Computed values

When In7Te [Fm-3m] (+0.8% uniaxial strain parallel to [111]) is calculated with DFT-HSE06, the strain energy E_s is -0.079 meV per atom and the uniaxial tensile stress (negative in compression) is 0.076 GPa.

We ran DFT-r2SCAN on AlKSe2 [I-42d] (pressure: 4 GPa) and found that its calculated E_g^dir is 3.462 eV.

Experiment gives AgAlTe2 (I-42d) a volume of 29.31 Å³/atom (diffraction). When AgAlTe2 [I-42d] is calculated with CHGNet 0.3.0 (machine-learned potential), the volume per atom is 31.2 Å^3/atom.

When PtBaTeS6 [P-31c] is calculated with MS2 (remark: doubtful: it includes the strain energy of another functional's geometry), the formation energy per atom is -0.51 eV atom⁻¹.

When C6H5ClN2O2 [Pc] (at 2 GPa) is calculated with rVV10, the first-shell O bond distance (max.) is 1.274 Å and the volumetric change is -10.28 %.

We ran WC on Sc2AsTe [R-3m] and found that its N(E) within ~0.2 eV of E_F is 0.481 states/eV per atom and its mean magnitude of the group velocity on the Fermi surface is 4.520 10⁵ m/s.

We ran DFT-r2SCAN on Zr3O [R-3c] (+1.5% uniaxial strain parallel to [11-20]) and found that its N(E) within ~0.2 eV of E_F is 0.389 states/eV per atom, its strain energy E_s is 1.831 meV per atom and its uniaxial tensile stress (negative in compression) is 2.162 GPa.

We ran DFT-PBEsol on EuF3 [P63/m] and found that its magnetic moment is 1.50 Bohr magnetons per atom.

We ran LDA (VWN) on In3BP4 [R-3m] (pressure: 6 GPa) and found that its calculated band-gap energy is 0.00 eV.

When AgLuS2 [I41md] is calculated with DFT-PBEsol, the volume per atom is 20.3 Å^3/atom.

We ran r2SCAN+D3(BJ) on C16H4F6P2Se2 [P-1] (at 1.5 GPa) and found that its CBM effective mass is 2.99 m₀.

When RuCaBa2Se6 [I4/m] (biaxially strained by -1.2% in the (001) plane) is calculated with SOGGA, the N(E) within ~0.2 eV of E_F is 0.651 states/eV per atom and the maximum local spin moment is 0.000 μB.

As measured, Ti2Sr2Sb2OF2 (I4/mmm) has a = 4.109 Å. When Ti2Sr2Sb2OF2 [I4/mmm] is calculated with DFT-r2SCAN, the lattice parameter a is 4.099 Å, the c is 21.07 Å, the ρ is 5.335 g cm⁻³ and the average nearest-neighbor distance is 2.424 Å.

We ran EAM (force field) on AlMo2Ti3 [P4/mmm] (remark: doubtful: it relaxed to a cell whose proportions differ from the given one's by over 8%) and found that its second-order elastic constant C44 is 77.46 GPa, its isotropic Poisson ratio (VRH) is 0.318, its v_L (polycrystal) is 5.811 km/s, its transverse elastic wave velocity in the polycrystal is 3.001 km/s and its Debye temperature derived from elastic moduli is 390.0 K.

When PbSrGe2O6 [Fm-3m] (+1.5% uniaxial strain parallel to [111]) is calculated with rSCAN, the calculated E_g^dir is 0.627 eV.

We ran PET-MAD-S 1.6 (machine-learned potential) on pyrite IrSe2 and found that its bulk modulus is 121 GPa.

When Cs4RbAuO2Te [P4/mmm] is calculated with DFT-PBEsol, the calculated E_g^dir is 1.234 eV.

We ran DFT-HSE06 on InAl6BN8 [P3m1] and found that its formation energy per atom is -1.07 eV atom⁻¹.

In the lab, unstrained ErP (Fm-3m) shows an ordered moment of 5.7 μB (for Er). When ErP [Fm-3m] (+1.2% biaxial strain in the (110) plane) is calculated with DFT-r2SCAN (remark: not the ground state), the N(E) within ~0.2 eV of E_F is 1.824 states/eV per atom, the mean magnitude of the group velocity on the Fermi surface is 0.511 10⁵ m/s, the spin polarisation near the Fermi level is -95.19 %, the maximum local spin moment is 2.878 μB and the average in-plane stress (tensile positive) is 2.673 GPa.

When C8H4N2S2 [P21/c] is calculated with optPBE-vdW, the calculated E_g^dir is 2.965 eV.

When Al3Ga3P4Sb2 [P3m1] (same cell size and shape as Ga3Al3P4As2) is calculated with PET-OMAD-S (machine-learned potential), the bulk modulus is 94 GPa.

When ZnNa2SiSe4 [I-42m] is calculated with DFT-PBEsol, the second-order elastic constant C44 is -3.60 GPa and the median optical transition energy E_med is 5.378 eV.

We ran MACE-MPA-0 (machine-learned potential) on Ir8Si [I4/mmm] (same cell size and shape as Ni8Si) and found that its Hill-averaged shear modulus G_H is 392.0 GPa, its Young's modulus (Voigt–Reuss–Hill average) is 1067 GPa, its second-order elastic constant C11 is 1826 GPa, its second-order elastic constant C12 is 921.7 GPa, its second-order elastic constant C13 is 1066 GPa and its second-order elastic constant C33 is 1732 GPa.

When ordered Sr0.5Ca1.5ZnNAs [Pm] is calculated with GLLB-SC, the calculated band-gap energy is 1.88 eV.